DFT results

According to r²SCAN, Zr_Sr in Ta₄Sr₃O₁₂ (#204) (1/6 substitution) has a unit-cell parameter a of 7.934 Å, a doped-site bond distance d_avg, averaged over the 12 nearest neighbours of 2.728 Å and a ΔV/V (per-atom volumes) of -2.013 %. According to GGA-PBEsol, P_As in CuTl₂AsO₄ (#4) (1/4 substitution) has a substitution energy of -3.78 eV. According to PET-MAD-S 1.6 (machine-learned potential), SnPd₂Ca (#59) has a Hill-averaged shear modulus GH of 18.69 GPa, an E_VRH of 49.32 GPa, a νH of 0.320, a longitudinal sound speed in the polycrystalline material of 3.130 km s⁻¹, a polycrystalline shear wave velocity of 1.612 km s⁻¹ and an elastic-constant Debye temperature TD of 193.4 K. At the PBEsol+D3(BJ) level, the ordered Cs₀.₅K₀.₅CdP (112̄0) surface (#164) (8.8-Å-thick slab) (remark: doubtful: it includes the strain energy of another functional's geometry) shows a surface energy per unit area of 0.65 J m-2. At the r²SCAN level, Ge2Bi2Se5 (Cm) shows a unit-cell parameter a of 12.95 Å, a unit cell dimension b of 5.793 Å, a c lattice constant of 9.104 Å, a theoretical density of 6.274 g/cm^3, an average nearest-neighbor distance ⟨dNN⟩ of 2.648 Å and a conventional unit cell angle β of 132.0 degrees. According to HISS, GdKS₂ (#166) has a net magnetic moment μ of 1.75 μ_B/atom. At the r2SCAN+rVV10+SOC level, Rh substituting for Al in Ta3Al2C (P4132) (1 in 8) (remark: doubtful: it includes the strain energy of another functional's geometry) shows a substitution energy of -1.06 eV. When Nb (bcc, Im-3m) is measured, the work function is 4.02 eV (single crystal, (001) face). According to GGA-PBEsol, the Nb (001) surface (#66) (14.4-Å-thick slab) has an electron work function of 4.61 eV. According to BEEF-vdW, Ni_Ru (site 4 of 5) in Co₇Ru₅ (#156) (x_Ni = 20%) has a density of electronic states g(E) within roughly 0.4 eV on either side of the Fermi level of 1.174 states/eV per atom, a spin polarization ratio near the Fermi energy of -21.52 %, a total spin magnetic moment of the cell of 9.616 μB and a max. atomic spin moment ms of 1.654 μB. At the LDA level, the AlFeCrHf (110) surface (#216) (4.3-Å-thick slab) shows a max. atomic spin moment ms of 2.674 μB. At the BEEF-vdW level, the (11-20) surface of TaMoN2 (P-6m2) (7.2 Å film) shows an electron work function of 4.14 eV. At the GGA-PBEsol level, Ag_W in WSrO₄ (#15) (1/4 substitution) (remark: doubtful) shows a theoretical width of the largest electronic gap close to EF of 1.981 eV. At the PET-MAD-S 1.6 (machine-learned potential) level, AlMg₂Ca₃ (#123) shows a B0 of 29 GPa. At the r²SCAN level, In₃Sn₂Mg₁₉ (#1) (far configuration) shows a density of electronic states g(E) within roughly 0.4 eV on either side of the Fermi level of 0.382 states/eV per atom. At the HISS+SOC level, the AuSrP (100) surface (#109) (6.4-Å-thick slab) shows a theoretical VBM–CBM gap of 0.00 eV. At the SevenNet-l3i5 (machine-learned potential) level, a neutral Cu vacancy in CaCu2Al (P63/mmc) (32-atom cell, from the pure elements) shows an energy of formation of 0.69 eV. According to HSE, Si_P in FePSe (#14) (1/12 substitution) (remark: doubtful: it includes the strain energy of another functional's geometry) has a substitution energy of 1.30 eV. At the HISS level, the TlYSSe (112̄0) surface (#186) (8.0-Å-thick slab) shows a valence band maximum below the vacuum level of 5.16 eV. According to MS-PBEl, Cr₂Ti₃N₅ (#71) has a net magnetic moment μ of 0.40 μ_B/atom. At the SevenNet-0 (machine-learned potential) level, Pd₁₂Rh₂Co (#12) shows a formation energy per atom of 0.03 eV/atom. According to TM, Mn₅Te₆ (#148) has a density of electronic states g(E) within roughly 0.4 eV on either side of the Fermi level of 0.746 states/eV per atom, a spin polarization ratio near the Fermi energy of -13.54 % and a max. atomic spin moment ms of 3.506 μB. According to PET-OMat-S (machine-learned potential), BaSr3Ni2O8 (Amm2) has a polycrystalline shear wave velocity of 2.870 km s⁻¹ and an elastic-constant Debye temperature TD of 395.6 K. At the r2SCAN+SOC level, Ag8Sn (I4/mmm) (remark: doubtful) shows a density of electronic states g(E) within roughly 0.4 eV on either side of the Fermi level of 0.252 states/eV per atom. Measurements on bulk CdTl2GeSe4 (I-42m) find a band gap of 1.52 eV (polycrystal, 300 K, optical absorption). At the sX-LDA level, the CdTl₂GeSe₄ (001) surface (#121) (10.0-Å-thick slab) (remark: doubtful: the run may have ended in a false, metastable or unconverged electronic or spin state) shows a theoretical VBM–CBM gap of 0.00 eV.